First-principles data

Calculations on HfZrS₃Se in Pm with PET-OMat-S+D3(BJ) (machine-learned potential) yield an E_form of -1.6 eV/atom.
With v2-sregTM, we obtain for Mg₂SeTe in R3m (-3.6% biaxial strain in the (0001) plane) a computed direct gap Eg,dir of 1.982 eV.
Calculations on ScHfAl in P4/nmm (on the lattice of ScHfSn) with r2SCAN+rVV10 yield a near-Fermi-level density of states (DOS, window half-width ≈ 0.2 eV) of 0.858 states/eV per atom.
With PBEsol, we obtain for LaTiN2 in P4/mmm (on the lattice of LaMoN2) an ab-plane ρ × λ of 25.49 10⁻¹⁶ Ω m² and a (ρλ)_c of 12.34 10⁻¹⁶ Ω m².
Calculations on V₂NbMoC₃ in R3m with HSE06 yield an E_form of -0.4 eV/atom.
Calculations on CdMg4SeTe4 in I4/mmm (at 4 GPa) with HSE06 yield a computed direct gap Eg,dir of 1.034 eV.
With HSE06, we obtain for BeHg₄Te₅ in I-4 a lattice parameter a of 10.04 Å, a lattice parameter c of 6.378 Å, a D_calc of 7.488 g/cm^3 and a mean nearest-neighbor separation of 2.644 Å.
Calculations on MgNi₂Al in Fm-3m with WC yield a cell volume per atom of 13 Å³/atom.
Calculations on V₈NiPd₂Pt in C2/m with PET-OMat-S (machine-learned potential) yield a B0 of 196 GPa.
With LDA, we obtain for PdPtH₆ in R-3 (+0.8% biaxial strain in the (10-10) plane) a cell volume per atom of 8 Å³/atom.
With evGW@r2SCAN, we obtain for ilmenite-type ZnGeO3 in R-3 a computed VBM–CBM gap of 5.5 eV.
Calculations on Cd₃Mg₂STe₄ in R3m with r²SCAN (remark: without LO-TO splitting) yield a highest phonon wavenumber at q = 0 (without LO–TO splitting) of 360 cm⁻¹.
Calculations on NiNb in P2₁/m (on the lattice of NiHf) with PBEsol yield a near-Fermi-level density of states (DOS, window half-width ≈ 0.2 eV) of 1.137 states/eV per atom and an average Fermi velocity of 1.947 10⁵ m/s.
With r²SCAN, we obtain for ScInN₂ in R-3m (at 9 GPa) a relative volume change of -4.067 %.
Calculations on Mn₄GaAl in Cmmm with PET-OMat-S (machine-learned potential) yield a B0 of 186 GPa.
Calculations on TiOs₂Ge in Fm-3m with PBEsol yield an E_form of -0.4 eV/atom.
With mBEEF, we obtain for La₂PdZn in Amm2 a near-Fermi-level density of states (DOS, window half-width ≈ 0.2 eV) of 0.972 states/eV per atom and an average Fermi velocity of 2.663 10⁵ m/s.
With LDA, we obtain for MgTiCuZn in F-43m (at 10 GPa) a near-Fermi-level density of states (DOS, window half-width ≈ 0.2 eV) of 0.491 states/eV per atom and an average Fermi velocity of 4.349 10⁵ m/s.
Calculations on Na₂ZnSiS₄ in I-4 with PET-OMAD-S (machine-learned potential) yield a Voigt–Reuss–Hill shear modulus of 11.77 GPa, an aggregate Young's modulus Y (VRH) of 31.81 GPa, an elastic tensor component C11 of 79.49 GPa, an elastic tensor component C12 of 25.96 GPa, an elastic tensor component C13 of 32.01 GPa and an elastic tensor component C33 of 30.32 GPa.
With PBEsol, we obtain for PbCdSe2 in R3m (remark: without LO-TO splitting) a highest phonon wavenumber at q = 0 (without LO–TO splitting) of 184 cm⁻¹.
In experiments on FeAs2 (Pnnm), a = 5.301, b = 5.986, c = 2.882 Å (diffraction, on the paper's own axes) and the density is 7.477 g/cm³ (orthorhombic, 300 K). With r²SCAN, we obtain for FeAs₂ (iron diarsenide) in Pnnm a lattice parameter a of 5.250 Å, a lattice parameter b of 5.964 Å, a lattice parameter c of 2.871 Å, a D_calc of 7.599 g/cm^3, a mean nearest-neighbor separation of 2.358 Å and a shortest bond length from Fe to its first coordination sphere of 2.358 Å.
With DD-RSH-CAM, we obtain for Ca₃W₂O₉ in R-3m a computed direct gap Eg,dir of 4.987 eV.
Measurements on SrCl2 (Fm-3m) find a band gap of 7.5 eV (Cl K and L2). Calculations on fluorite-type SrCl2 in Fm-3m with DD-r2SCANH yield a computed VBM–CBM gap of 8.2 eV.
Calculations on TaW₃Se₇Te in P3m1 with SCAN yield a near-Fermi-level density of states (DOS, window half-width ≈ 0.4 eV) of 0.246 states/eV per atom.